Sc3GaZr3O12 (R3) / HSE06 hybrid DFT / calculated band gap: 5.28 eV
cubic Ti₂C / r2SCAN meta-GGA / calculated band gap: 0.00 eV
ilmenite IrMgO₃ / r2SCAN meta-GGA / calculated band gap: 0.00 eV
rhombohedral WLuC₂ (R3̄m) / r2SCAN meta-GGA / calculated band gap: 0.00 eV
tetragonal AgNaF₄ (I4/mcm) / HSE06 hybrid DFT / calculated band gap: 3.45 eV
β-CdP2 (P43212) / HSE06 hybrid DFT / calculated band gap: 2.14 eV [measured: band gap = 2.06 eV (single crystal, 300 K)]
AgCuSiTe3 (Cc) / HSE06 hybrid DFT / calculated band gap: 0.87 eV
tetragonal MnCs₃H₅ (I4/mcm) / HSE06 hybrid DFT / calculated band gap: 3.43 eV